Simulation summary

compound, symmetry, functional, volume [A^3/atom], measured
KZn4SbO7, P63mc, DFT (r2SCAN), 12.5, "volume 12.50 Å³/atom (293 K, diffraction)"
CaO2SbU, "I4mm, No. 107", DFT (r2SCAN), 19.8, -
copper manganese oxide Cu3Mn2O8, "P-1, No. 2", r²SCAN+U, 11.5, -
MnFePt4Ga2, P4/mmm, DFT (r2SCAN), 14.4, -